Simulation summary

According to HSE06+D3(BJ), orthorhombic C18Br6 [Fdd2] (under 1.5 GPa pressure) (remark: without LO-TO splitting) has a highest Γ-point phonon frequency of 2284 cm-1.
According to PET-OMat-S (machine-learned potential), orthorhombic V2Pd2GeSi [Pmc21] (remark: without LO-TO splitting) has a highest Γ-point phonon frequency of 396 cm-1.
At the SevenNet-0 (machine-learned potential) level, rhombohedral VCo2Si3 [R3m] (remark: without LO-TO splitting) shows a highest Γ-point phonon frequency of 370 cm-1.
As measured, unstrained La2O3 (P-3m1) has a highest zone-centre phonon of 408 cm⁻¹ (single crystal, Raman spectroscopy). According to PBEsol, hexagonal La2O3 [P-3m1] (-1% uniaxial strain along [11-20]) (remark: without LO-TO splitting) has a highest Γ-point phonon frequency of 440 cm-1.
At the SevenNet-l3i5 (machine-learned potential) level, orthorhombic KLiNb2O6 [Amm2] (remark: without LO-TO splitting) shows a highest Γ-point phonon frequency of 822 cm-1.
According to PBEsol, CrMnAl2 [P4/mmm] (remark: without LO-TO splitting) has a highest Γ-point phonon frequency of 358 cm-1.
According to MACE-MPA-0 (machine-learned potential), orthorhombic SrV10O15 [Cmce] (+1% [010] uniaxial strain) (remark: doubtful: it relaxed to a cell whose proportions differ from the given one's by over 8%; without LO-TO splitting) has a highest Γ-point phonon frequency of 534 cm-1.
At the AM05 level, tetragonal RbMgLiTe2 [I-4m2] (remark: without LO-TO splitting) shows a highest Γ-point phonon frequency of 313 cm-1.
At the SOGGA level, RuWPtAl [F-43m] (remark: without LO-TO splitting) shows a highest Γ-point phonon frequency of 306 cm-1.
At the PET-OMat-S (machine-learned potential) level, tetragonal Nb3Mn [P4/nmm] (remark: not the ground state; without LO-TO splitting) shows a highest Γ-point phonon frequency of 230 cm-1.
According to MACE-MPA-0+D3(BJ) (machine-learned potential), Sn3As4 [P-43m] (at 2 GPa) (remark: without LO-TO splitting) has a highest Γ-point phonon frequency of 215 cm-1.
According to r2SCAN, cubic LiVRuSi [F-43m] (remark: without LO-TO splitting) has a highest Γ-point phonon frequency of 507 cm-1.